DFT results

Compound, Space group, Case, Method, Result, lab value
tin germanide SnGe2, "P3m1, no. 156", "antimony-for-tin substitution (site 2 of 2), site fraction 1/8", PBEsol, lattice constant a 4.239 Å; lattice constant c 10.41 Å; mean distance from the doped site to its 4 nearest neighbours 2.673 Å; change in volume per atom 1.095 %, -
zirconium tantalum carbide ZrTa5C6, "P-3m1, no. 164", "nitrogen-for-carbon substitution (site 1 of 3), site fraction 1/24", PBEsol, lattice constant a 3.163 Å; lattice constant c 15.51 Å; mean distance from the doped site to its 6 nearest neighbours 2.275 Å; change in volume per atom -0.226 %, -
indium aluminum nitride InAlN2, "Cm, no. 8", "at a (10-10) biaxial strain of +1%, indices referred to the ordered structure's axes", PBEsol, lattice constant a 5.684 Å; lattice constant b 3.340 Å; lattice constant c 5.503 Å, -
intermetallic La4Bi3, "I-43d, no. 220", -, PBE, lattice constant a 9.886 Å, -
silver copper oxide AgCu7O4, "P2/m, no. 10", -, PBEsol, lattice constant a 4.297 Å; lattice constant b 5.725 Å; lattice constant c 6.490 Å, -
CuNbO3, R-3c, -, PBEsol, lattice constant a 5.148 Å; lattice constant c 14.26 Å, -
CaCl2-type CaBr2, -, -, PBEsol, lattice constant a 6.506 Å; lattice constant b 6.851 Å; lattice constant c 4.301 Å, "a = 6.584, b = 6.871, c = 4.342 Å (diffraction, on the paper's own axes)"
Al3AsP2, "P3m1, no. 156", -, r2SCAN, lattice constant a 3.917 Å; lattice constant c 9.598 Å, -
Si3C2Ge, "P2_1, no. 4", "boron-for-carbon substitution (site 1 of 2), site fraction 1/8", PBEsol, lattice constant a 4.768 Å; lattice constant b 4.715 Å; lattice constant c 7.541 Å; mean distance from the doped site to its 4 nearest neighbours 2.009 Å; change in volume per atom 1.425 %, -
Sn2GeSi, "R3m, no. 160", -, r2SCAN, lattice constant a 4.290 Å; lattice constant c 42.05 Å, -
Zn16Ga2Se3S6Te9, "Cm, no. 8", long dopant–dopant distance, PBEsol, lattice constant a 15.08 Å; lattice constant b 12.42 Å; lattice constant c 9.740 Å; shortest distance between the two Ga atoms 5.286 Å, -
mercury zinc telluride Hg2ZnTe3, "Cm, no. 8", "aluminum-for-zinc substitution, site fraction 1/5", LDA, lattice constant a 7.730 Å; lattice constant b 13.41 Å; lattice constant c 4.434 Å; mean distance from the doped site to its 4 nearest neighbours 2.636 Å; change in volume per atom 1.062 %, -
LiSbO2, "P4mm, no. 99", -, rev-vdW-DF2, lattice constant a 3.794 Å; lattice constant c 4.060 Å; density 4.565 g/cm³; mean distance to the nearest neighbour 1.997 Å; mean spacing of the layers 4.060 Å, -
AuGa2, Fm-3m, -, r2SCAN, lattice constant a 6.101 Å, a = 6.075 Å (fluorite type)
GeSi2C2Sn, P3m1, "P substituting for C (site 1 of 4), 1 in 12", PBEsol, lattice constant a 3.537 Å; lattice constant c 17.57 Å; mean distance from the doped site to its 4 nearest neighbours 2.344 Å; change in volume per atom 3.161 %, -
tantalum vanadium nitride Ta2VN3, "P-6, no. 174", "niobium-for-tantalum substitution (6-fold site), -2.25% equibiaxial strain parallel to (0001), Nb doping level 8.33%", LDA, lattice constant a 4.943 Å; lattice constant c 2.831 Å; mean distance from the doped site to its 6 nearest neighbours 2.103 Å; change in volume per atom -0.050 %, -
Y2ZnSe4, Fd-3m, "Zr substituting for Y, 25% Zr", PBEsol, lattice constant a 11.23 Å; mean distance from the doped site to its 6 nearest neighbours 2.716 Å; change in volume per atom -3.074 %, -
LuNi2 Laves phase, "Fd-3m, no. 227", -, PBE, lattice constant a 7.091 Å, a = 7.085 Å (C15 Cu2Mg type)
Sn4S5Se3, Pm, "Nb substituting for Sn (site 1 of 4), 12.5% Nb", PBE+D3(BJ), lattice constant a 6.453 Å; lattice constant b 3.740 Å; lattice constant c 11.76 Å; mean distance from the doped site to its 6 nearest neighbours 2.542 Å; change in volume per atom -0.373 %, -
MgZnGe2O6, "R3, no. 146", -, PBE, lattice constant a 5.025 Å; lattice constant c 14.01 Å; density 5.380 g/cm³; mean distance to the nearest neighbour 1.923 Å; mean distance from Ge to its 6 nearest neighbours 1.933 Å, -
4H-SiC, -, "antimony-for-silicon substitution (site 1 of 2), site fraction 1/16", r2SCAN, lattice constant a 3.111 Å; lattice constant c 10.16 Å; mean distance from the doped site to its 4 nearest neighbours 2.065 Å; change in volume per atom 3.070 %, -
zirconium tin selenide Zr2Sn3Se10, "C2/m, no. 12", -, r2SCAN+D3(BJ), lattice constant a 14.25 Å; lattice constant b 3.803 Å; lattice constant c 14.56 Å; density 5.607 g/cm³; mean distance to the nearest neighbour 2.691 Å; β of the conventional cell 93.97 °, -
indium gallium aluminum phosphide In3GaAlP5, "Imm2, no. 44", -, PBEsol, lattice constant a 4.031 Å; lattice constant b 4.031 Å; lattice constant c 28.57 Å; density 4.263 g/cm³; mean distance to the nearest neighbour 2.444 Å; shortest distance between two atoms 2.389 Å, -
niobium iron antimonide NbFeSb, "F-43m, no. 216", -, PBEsol, lattice constant a 5.886 Å, a = 5.95 Å (half-Heusler)
intermetallic RhCo2, -, "(001)-oriented slab, ~12 Å thick ({110} of the parent cubic lattice)", PBEsol, lattice constant a 2.581 Å; lattice constant b 3.539 Å; mean distance to the nearest neighbour 2.459 Å; height between the outermost atoms 9.909 Å, -
fluorite-type NiSi2, -, -, PBE, lattice constant a 5.443 Å, a = 5.395 Å (fluorite)
TaMoSSe3, P3m1, "Br substituting for S, 1 in 4", rev-vdW-DF2, lattice constant a 3.357 Å; lattice constant c 12.71 Å; mean distance from the doped site to its 3 nearest neighbours 2.631 Å; change in volume per atom 0.298 %, -
indium scandium oxide InScO3, "C2/m, no. 12", -, PBEsol, lattice constant a 11.96 Å; lattice constant b 3.212 Å; lattice constant c 6.825 Å; density 5.477 g/cm³; mean distance to the nearest neighbour 2.050 Å; β of the conventional cell 106.0 °, -
Pt2Ni2SiGe3, Pm, "Pb substituting for Pt (next to 5 Ge, 4 Ni and 1 Si), 1 in 8", r2SCAN, lattice constant a 5.491 Å; lattice constant b 3.660 Å; lattice constant c 6.064 Å; mean distance from the doped site to its 10 nearest neighbours 2.833 Å; change in volume per atom 3.907 %, -
NaMgF3, Pnma, -, r2SCAN, lattice constant a 5.483 Å; lattice constant b 7.622 Å; lattice constant c 5.319 Å; density 3.116 g/cm³; mean distance to the nearest neighbour 2.039 Å; shortest distance between two atoms 1.979 Å, "a = 5.484, b = 7.651, c = 5.345 Å (200 K, diffraction, on the paper's own axes), density 3.058 g/cm³ (neighborite, X-ray density)"
magnesium zinc oxide MgZn3O4, "P3m1, no. 156", -, PBEsol, lattice constant a 3.251 Å; lattice constant c 10.36 Å; density 4.979 g/cm³; mean distance to the nearest neighbour 1.973 Å; mean distance from Mg to its 4 nearest neighbours 1.968 Å, -
zincblende SnGe, -, -, PBEsol, lattice constant a 6.117 Å, -